Calculated properties

Formula, Space group, Case, Method, Remark, Result, expt.
Cu2InO4Sc, "P-3m1, no. 164", -, PBE+U+D3(BJ)-ATM, -, shear modulus (Hill average) 38.20 GPa; Young's modulus (Hill average) 104.4 GPa; elastic constant C11 190.0 GPa; elastic constant C12 69.77 GPa; elastic constant C13 91.69 GPa, -
BaH3In, "Pm-3m, no. 221", -, SevenNet-0 (machine-learned potential), -, shear modulus (Hill average) 4.62 GPa; Young's modulus (Hill average) 13.21 GPa; elastic constant C11 43.66 GPa; elastic constant C12 25.54 GPa; elastic constant C44 2.84 GPa; Poisson's ratio (Hill average) 0.430, -
ErNbInC, P63mc, -, SevenNet-0 (machine-learned potential), -, shear modulus (Hill average) 35.77 GPa; Young's modulus (Hill average) 97.32 GPa; elastic constant C11 155.3 GPa; elastic constant C12 83.81 GPa; elastic constant C13 94.54 GPa; elastic constant C33 200.4 GPa, -
zinc silicon nitride (ZnSiN2), "R3m, no. 160", -, PET-MAD-S 1.6+D3(BJ) (machine-learned potential), -, shear modulus (Hill average) 100.1 GPa; Young's modulus (Hill average) 255.8 GPa; elastic constant C11 355.1 GPa; elastic constant C12 116.0 GPa; elastic constant C13 99.84 GPa; elastic constant C33 387.3 GPa, -
Co2FeNi, "P4/mmm, no. 123", -, MACE-MPA-0 (machine-learned potential), -, shear modulus (Hill average) 78.98 GPa; Young's modulus (Hill average) 205.9 GPa; elastic constant C11 241.3 GPa; elastic constant C12 154.3 GPa; elastic constant C13 143.8 GPa; elastic constant C33 211.7 GPa, -
BIn5N6, "P31m, no. 157", -, PET-OMat-S (machine-learned potential), -, shear modulus (Hill average) 62.94 GPa; Young's modulus (Hill average) 163.9 GPa; elastic constant C11 220.2 GPa; elastic constant C12 106.9 GPa; elastic constant C13 84.61 GPa; elastic constant C33 252.2 GPa, -
Cd2SeTe4Zn3, "R3m, no. 160", -, MACE-MPA-0 (machine-learned potential), -, shear modulus (Hill average) 17.02 GPa; Young's modulus (Hill average) 45.00 GPa; Poisson's ratio (Hill average) 0.322; longitudinal speed of sound in a polycrystal 3.475 km/s; transverse speed of sound in a polycrystal 1.779 km/s; elastic Debye temperature 188.4 K, -
MgZnO2, Pmc21, on the lattice of CdZnO2, GGA-PBEsol, -, shear modulus (Hill average) 47.81 GPa; Young's modulus (Hill average) 114.4 GPa; Poisson's ratio (Hill average) 0.197; longitudinal speed of sound in a polycrystal 5.902 km/s; transverse speed of sound in a polycrystal 3.627 km/s, -
AlGaInSb3, "P3m1, no. 156", -, GGA-PBE, doubtful, shear modulus (Hill average) 22.96 GPa; Young's modulus (Hill average) 58.37 GPa; elastic constant C11 73.88 GPa; elastic constant C12 31.18 GPa; elastic constant C13 20.63 GPa; elastic constant C33 89.91 GPa, -
silver gallium ditelluride (AgGaTe2), "I-42d, no. 122", -, MACE-MPA-0 (machine-learned potential), -, shear modulus (Hill average) 14.39 GPa; Young's modulus (Hill average) 38.22 GPa; elastic constant C11 48.81 GPa; elastic constant C12 30.89 GPa; elastic constant C13 31.65 GPa; elastic constant C33 47.09 GPa, -
AlCu2GaO4, "P2/m, no. 10", -, GGA-PBEsol, -, shear modulus (Hill average) 70.72 GPa; Young's modulus (Hill average) 186.9 GPa; Poisson's ratio (Hill average) 0.321; longitudinal speed of sound in a polycrystal 6.852 km/s; transverse speed of sound in a polycrystal 3.515 km/s, -
AsIn6P2Sb3, "Pmm2, no. 25", -, GGA-PBEsol, -, shear modulus (Hill average) 23.72 GPa; Young's modulus (Hill average) 61.64 GPa; Poisson's ratio (Hill average) 0.300; Vickers hardness (empirical estimate) 3.581 GPa; longitudinal speed of sound in a polycrystal 3.902 km/s; transverse speed of sound in a polycrystal 2.087 km/s, -
F6NiPt, "R-3, no. 148", -, PET-OMat-S (machine-learned potential), -, shear modulus (Hill average) 27.23 GPa; Young's modulus (Hill average) 65.82 GPa; elastic constant C11 63.49 GPa; elastic constant C12 6.16 GPa; elastic constant C13 34.22 GPa; elastic constant C33 88.33 GPa, -
Al2HfMgO6, "P4/mmm, no. 123", -, MACE-MPA-0 (machine-learned potential), -, shear modulus (Hill average) 118.6 GPa; Young's modulus (Hill average) 296.8 GPa; elastic constant C11 348.1 GPa; elastic constant C12 118.8 GPa; elastic constant C13 120.2 GPa; elastic constant C33 376.9 GPa, -
elemental lead (Pb), "Fd-3m, no. 227", at 1.5 GPa, PET-OMAD-S (machine-learned potential), -, shear modulus (Hill average) 7.06 GPa; Young's modulus (Hill average) 19.90 GPa; elastic constant C11 41.50 GPa; elastic constant C12 33.58 GPa; elastic constant C44 10.40 GPa; Poisson's ratio (Hill average) 0.408, "Pb (Fm-3m) at ambient pressure: shear modulus = 5.59 GPa (cast), Young's modulus = 16 GPa (thin rod), Poisson's ratio = 0.44 (polycrystal, 295 K)"
Ta2Nb4AsP5, Cm, -, PET-MAD-S 1.6 (machine-learned potential), -, shear modulus (Hill average) 98.24 GPa; Young's modulus (Hill average) 246.7 GPa; Poisson's ratio (Hill average) 0.255; longitudinal speed of sound in a polycrystal 6.022 km/s; transverse speed of sound in a polycrystal 3.451 km/s; elastic Debye temperature 451.5 K, -